Computed values

r2SCAN gives LiCoF₄ in I4₁md, #109 a ΔHf of -2.51 eV/atom.

r²SCAN+rVV10 predicts that Bi2TeSe2 in Pnma has a theoretical density of 7.43 g cm⁻³, an E_hull (compound itself excluded from the hull) of 47 meV/atom and an E_coh per atom of 2.94 eV/atom. In experiments on Bi2TeSe2 (tetradymite structure, R-3m), the density is 7.94 g/cm³ (from X-ray cell).

PBE predicts that AgLaPdO₄ in C2/c, #15 has a magnetization M of 0.00 Bohr magnetons per atom.

PBE predicts that Cs₂KYCl₆ in Fm-3m, #225 has a calculated bandgap of 5.12 eV.

r2SCAN gives ordered Ba₀.₅Ca₀.₅MnO₃ in P-62c, #190 a cell volume per atom of 11.8 A^3/atom.

r2SCAN gives Ni₄Zn₃B₂ in C2/m, #12 a discrepancy between the Ni d states below the Fermi level and those of Pd of 0.20 eV.

r2SCAN predicts that Ta3C2N in R-3m has a theoretical density of 14.72 g cm⁻³, an E_coh per atom of 8.18 eV/atom and a total density of states (TDOS) at EF of 0.269 per eV per atom.

r2SCAN predicts that SrEuRh₄P₄ in P4/mmm, #123 has a ΔHf of -1.07 eV/atom.

HSE06 predicts that Sr2HfGeO6 in Fm-3m has a calculated direct band gap of 6.43 eV.

r2SCAN predicts that CsSb₂F₇ in C2/c, #15 has a ΔHf of -2.66 eV/atom.

HSE06 gives K₂CS₃ in C2/m, #12 a calculated direct band gap of 2.66 eV.

r²SCAN+U fit to orders gives LiRuWO6 in P-421m (transition: Néel) a θCW (fit to energies of magnetic configurations) of -816 K, a magnon band width W_mag (fit to spin configurations) of 64 meV and a spin-wave velocity (total-energy mapping) of 16.5 km s⁻¹.

r²SCAN+rVV10 with independent particles and HSE06's gap gives Tl₂InBr₃ in Cmcm, #63 (gap: HSE06, wavelength: 490, thickness: 500) a spread in the absorption edge across light polarizations of 0.28 eV, an absorption coefficient at 490 nm of 2.40 per μm, a theoretical maximum solar cell efficiency for a film 500 nm thick of 14.5 % and an IPA optical dielectric constant of 5.95.

r2SCAN gives Fe₂As (diiron arsenide) in P2₁/c, #14 a maximum local moment m_max of 2.89 μ_B, a saturation magnetization of 0.00 T, an unsigned degree of spin polarisation at EF of 0.0 % and a ferromagnetic stabilization energy relative to the lowest competing magnetic order of -20 meV per magnetic atom. In experiments on Fe2As (P4/nmm), the ordered moment is 1.28 μB (for Fe, neutron diffraction).

r²SCANh gives Tl₂WO₄ (thallium tungstate) in Fd-3m, #227 a ΔHf of -1.69 eV/atom. Measurements on Tl2WO4 (phase not stated) find a formation enthalpy of -1159 kJ/mol (298 K).

r2SCAN predicts that NaBS₂ (sodium metathioborate) in R-3c, #167 has a ΔHf of -0.91 eV/atom.